| crystal | symmetry | system | theory | remark | cell volume per atom [A^3/atom] | measured |
|---|---|---|---|---|---|---|
| AlB7P6As2 | P3m1 | - | DFT (r2SCAN) | - | 13.0 | - |
| CuLuO3 | Pbcm | - | MACE-MPA-0 (machine-learned potential) | - | 11.9 | - |
| PbRb2Te2 | Ibam | +0.75% isotropic strain within the (001) plane | DFT (PBEsol) | - | 45.9 | - |
| RuW6Ta | P4/mmm | - | SevenNet-0 (machine-learned potential) | - | 16.1 | - |
| MoPt3 | Pmmn | - | MS-B86bl | - | 14.9 | - |
| VWMoMn | P42/mmc | -1% uniaxial strain along [001] | MACE-MPA-0 (machine-learned potential) | - | 14.3 | - |
| C7H9NO2Se | P1 | uniaxially strained by +2.4% along [001] | r2SCAN+D3(BJ) | doubtful: the cell isn't fully relaxed | 9.8 | - |
| NbW5Ta6 | Immm | - | PET-OMAD-S (machine-learned potential) | - | 16.7 | - |
| MgBa2F6 | I4/mmm | - | hybrid DFT (HSE06) | - | 15.0 | - |
| NiCo2CuAl4 | R-3m | - | PET-OMat-S (machine-learned potential) | - | 12.1 | - |
| Al3In4Sb7 | R3m | R3m-ordered, unlike-pair fraction 14% | PET-OMat-S (machine-learned potential) | - | 33.7 | - |
| TaAs | I41md | uniaxially strained by +1% along [100] | r2SCAN+D3(BJ)-ATM | - | 17.2 | - |
| C6H7N3OS | P21/c | - | DFT-LDA | - | 9.6 | volume = 10.88 Å³/atom (293 K, diffraction) |
| PtNb2Hf3 | Cmmm | - | DFT (PBEsol) | - | 18.6 | - |
| La3Mg4Tb | P4/mmm | - | DFT (PBEsol) | - | 29.0 | - |
| Ir2SrO6 | P-31m | uniaxially strained by +2.25% along [0001] | DFT (PBEsol) | - | 14.1 | - |
| La3YAu4Sn4 | C2/m | - | DFT (PBEsol) | - | 25.0 | - |
| ordered Si0.5Ge0.5 | P-4m2 | - | MS2 | - | 21.4 | - |
| MnIr2In4 | R-3m | - | DFT (r2SCAN) | not the ground state | 18.9 | - |
| In3PdIrNb3 | P-6 | - | SevenNet-l3i5 (machine-learned potential) | - | 18.8 | - |
| C24H12 | P21/c | - | r2SCAN+D3(BJ) | - | 9.4 | volume = 9.85 Å³/atom (diffraction) |
| Nb8Re | I4/mmm | at 8 GPa | GFN1-xTB (tight binding) | - | 17.3 | - |
| Ga2NSb | P3m1 | - | DFT (PBEsol) | - | 18.0 | - |
| ZnLiSr2Ba2 | Amm2 | - | PET-OMat-S (machine-learned potential) | - | 44.7 | - |